Simulation summary

When LaPb3 (Pm-3m) is measured, the band gap is 0 eV (a metal, no gap).
Task: estimate the r²SCAN result for L12 LaPb<sub>3</sub>.
Answer: theoretical band gap including spin-orbit coupling 0.00 eV

Task: estimate the r²SCAN result for YbGa (Pm-3m, No. 221).
Answer: theoretical band gap including spin-orbit coupling 0.00 eV

Q: What does r2SCAN+U give for BaFeIrO6 (P312)?
A: The theoretical band gap including spin-orbit coupling is 0.00 eV.